First-principles data

In5NP4 in I-4, neutral In-on-P antisite, 30-atom cell, from the pure elements
functional: N12
remark: doubtful: it includes the strain energy of another functional's geometry
formation energy: 2.76 eV

Rh5Co8Ni3 in P3m1, iron substituting for cobalt (FeCo) (site 4 of 8), 4.17% Fe
functional: GGA-PBEsol
average DOS within approximately ±0.4 eV of the Fermi level: 1.182 states/eV per atom
spin polarization near E_F: -25.85 %
total spin moment m_s of the cell: 51.65 μB
largest local magnetic moment (spin contribution): 2.747 μB

pyrite-type PbO2, aluminum substituting for lead (AlPb), 1 in 16
functional: vdW-DF-cx
total spin moment m_s of the cell: 1.065 μB
largest local magnetic moment (spin contribution): 0.447 μB

KNaC2 in Pnma, (010) surface, 8.2 Å film
functional: r²SCAN+D3(BJ)-ATM
γ_surf: 0.58 J m⁻²

HfTaS2Te2 in P3m1
functional: r²SCAN+D3(BJ)
average DOS within approximately ±0.4 eV of the Fermi level: 0.431 states/eV per atom

TaV2Fe3 in P4/mmm, neutral Ta vacancy, 24-atom cell
functional: AM05
remark: doubtful
average DOS within approximately ±0.4 eV of the Fermi level: 1.291 states/eV per atom

YRh2Sn in I4/mmm, (100) surface, 4.5 Å film
functional: HSE
work function φ: 3.47 eV

MgCd3Hg4Te8 in Pmm2, neutral mercury antisite on the cadmium site (HgCd) (site 1 of 3), 32-atom cell
functional: revPBE0
calculated widest gap in the density of states around E_F: 1.207 eV
calculated highest occupied to lowest unoccupied eigenvalue gap: 1.207 eV

MoNi3 in P6_3/mmc, tungsten substituting for molybdenum (WMo), 1 in 6
functional: AM05
remark: doubtful: it includes the strain energy of another functional's geometry
substitutional energy: -0.02 eV

Pu2Pt2In in P4/mbm, (100) surface, 11.3 Å film
functional: GGA-PBEsol
remark: not the ground state
net magnetic moment μ: 2.12 μB/atom

Au7Al5 in C2/m, silver substituting for gold (AgAu) (next to 4 Al and 9 Au), 1 in 21
functional: GGA-PBEsol
substitutional energy: 0.15 eV

La2Cu2O5 in Pbam
functional: HSE12s
average DOS within approximately ±0.4 eV of the Fermi level: 0.181 states/eV per atom

In4P3As in Pmm2, neutral indium vacancy (VIn) (next to 4 P), 32-atom cell
functional: BEEF-vdW
remark: doubtful: the moment doesn't fit the electron count, so bands are partly filled on this k-mesh
total spin moment m_s of the cell: 1.889 μB
largest local magnetic moment (spin contribution): 0.256 μB

Nb2MoSi in P4_2/mmc
functional: r²SCAN
atomic volume: 15.8 Å³ per atom

beta-Co
functional: AM05+SOC
average DOS within approximately ±0.4 eV of the Fermi level: 1.146 states/eV per atom
largest local magnetic moment (spin contribution): 1.608 μB
largest absolute orbital contribution to an atom's magnetic moment: 0.068 μB
experimental value: Co (cubic close-packed (fcc), nanocrystalline, Fm-3m): ordered moment = 1.8 μB (film, 21.6 nm, for Co, 300 K, SQUID magnetometry)

Ga3Al2BAs6 in P3m1, silicon substituting for aluminum (SiAl) (site 1 of 2), 1 in 6
functional: GGA-PBEsol
substitutional energy: 1.46 eV

Ba2ScTaO6 in Amm2, neutral Sc-on-Ba antisite, 30-atom cell, from the pure elements
functional: r²SCAN
formation energy: 0.94 eV

Nb3Co3GeSi2 in P-6, gallium substituting for silicon (GaSi) (next to 3 Co and 6 Nb), 16.7% Ga
functional: WC
remark: doubtful: the average over energy may be far from the value at the Fermi level itself, and can even change the other way
average DOS within approximately ±0.4 eV of the Fermi level: 0.833 states/eV per atom
spin polarization near E_F: -3.48 %

Zr6RhSn in Pm-3, neutral rhodium vacancy (VRh), 32-atom cell
functional: r²SCAN
average DOS within approximately ±0.4 eV of the Fermi level: 1.058 states/eV per atom

CdHg2S3 in Imm2, (100) surface, 12.4 Å film
functional: GGA-PBEsol
γ_surf: 0.30 J m⁻²

Pb3CdS4 in Imm2, (100) surface, 4.1 Å film
functional: r²SCAN
γ_surf: 0.21 J m⁻²

Rh4NiZn in C2/m, (010) surface, 11.8 Å film
functional: HSE
average DOS within approximately ±0.2 eV of the Fermi level: 0.829 states/eV per atom

Sc2Ni2Se7 in Fd-3m
functional: PET-OMat-S (machine-learned potential)
atomic volume: 20.8 Å³ per atom

HfZr2Ru3 in P-3m1
functional: WC
average DOS within approximately ±0.4 eV of the Fermi level: 0.344 states/eV per atom

Co3Ga in I4/mmm
functional: r²SCAN
cell length a: 3.621 angstrom
c-axis lattice parameter: 7.056 angstrom
ρ: 8.848 g/cm3
mean nearest-neighbour distance: 2.528 angstrom
separation of the closest pair of atoms: 2.528 angstrom

RuFeCoGa in F-43m
functional: GGA-PBEsol
E_f: -0.15 eV atom⁻¹

Mo2S2SeTe in Pm
functional: rVV10
lowest optical-branch frequency at the BZ center (negative for an imaginary mode): 114.2 cm^-1

NbRu4CuAl4 in Amm2, (010) surface, 6.3 Å film
functional: GGA-PBEsol
γ_surf: 2.33 J m⁻²

Ba2ZnReO6 in Fm-3m, neutral O vacancy, 40-atom cell
functional: r²SCAN
average outward displacement of the defect's nearest neighbors: 0.048 angstrom
maximum host-atom displacement: 0.123 angstrom

rhombohedral Bi2Te3, selenium substituting for tellurium (SeTe) (6-fold site), 1 in 21
functional: r²SCAN+D3(BJ)-ATM
substitutional energy: -0.27 eV

CaMgSc4O8 in R3m, silver substituting for calcium (AgCa), 1 in 4
functional: r²SCAN+rVV10
substitutional energy: 6.75 eV

Y2Co4GaGe3 in C222, aluminum substituting for germanium (AlGe) (4-fold site), 1 in 9
functional: r²SCAN
average DOS within approximately ±0.4 eV of the Fermi level: 0.729 states/eV per atom